Calculated properties

| compound | symmetry | system | theory | remark | calculated band gap [eV] | measured |
|---|---|---|---|---|---|---|
| AlVNb | No. 74 | - | DFT (PBEsol) | - | 0.0 | - |
| zirconium monogermanide | No. 63 | +1.5% biaxial strain in the (001) plane | HSE06 hybrid DFT | - | 0.0 | unstrained ZrGe (Pnma): band gap 0 eV (metallic, no gap) |
| Gd3YO | Pm-3m | at 0.5 GPa | HSE12s | - | 0.0 | - |
| La4O4TeS | No. 65 | +0.8% biaxial strain in the (100) plane | MN15-L | - | 2.6 | - |
| CdYLa2 | No. 123 | - | HSE06 hybrid DFT | - | 0.0 | - |
| Ni2W3 | No. 12 | - | TM | - | 0.0 | - |
| CoKO2 | No. 129 | -2% biaxial strain in the (001) plane | r2SCAN+rVV10 | not the ground state | 0.9 | - |
| AuAs | No. 139 | on the lattice of AuSb | HSE06 hybrid DFT | - | 0.0 | - |
| WNb2Zr | No. 123 | - | DFT-LDA | - | 0.0 | - |
| rutile GeO2 | P42/mnm | +4.5% shear strain between [001] and [110] | HSE06 hybrid DFT | - | 3.8 | unstrained GeO2 (rutile, P42/mnm): band gap 4.68 eV (10 K, optical absorption) |
| ordered Sc0.75In0.25N | No. 47 | +2.4% biaxial strain in the (010) plane | HSE12 | - | 2.1 | - |
| MgCd4SeTe4 | Imm2 | - | B3PW91 | - | 2.0 | - |
| ordered Sc0.25Al0.75N | No. 38 | - | HSE06 hybrid DFT | - | 4.1 | - |
| ordered In0.75Al0.25As | No. 160 | - | HSE06 hybrid DFT | - | 0.8 | - |
| Cd2Zn3S2Se3 | R3m | - | mTASK | - | 2.4 | - |
| InGe | No. 123 | - | TPSS | - | 0.0 | - |
| YLiS2 | No. 141 | - | B1WC | - | 2.9 | - |
| PdCu4 | I4/m | +0.75% uniaxial strain along [001] | DFT (PBEsol) | - | 0.0 | - |
| Nb2Pb2O7 | No. 12 | on the lattice of Sn2Nb2O7 | evGW0@r2SCAN | doubtful: the step to a band edge, which was taken from another method's bands, may not hold here | 4.3 | - |
| HgMg5O6 | No. 10 | - | HSE06 hybrid DFT | - | 3.0 | - |
| corundum V2O3 | R-3c | -3% biaxial strain in the (10-10) plane, other dimensions held | HSE06 hybrid DFT | doubtful | 0.9 | unstrained V2O3 (monoclinic, antiferromagnetic insulator, C2/c): band gap 0.75 eV (single crystal, optical conductivity) |
| TiMo2Ir | F-43m | on the lattice of TiMo2Al | MS1 | - | 0.0 | - |
| Zn2Ba2PSbF2 | No. 99 | - | HSE06 hybrid DFT | - | 0.6 | - |
| ordered BeSe0.4Te0.6 | No. 119 | at 3 GPa | mBJ | - | 2.6 | - |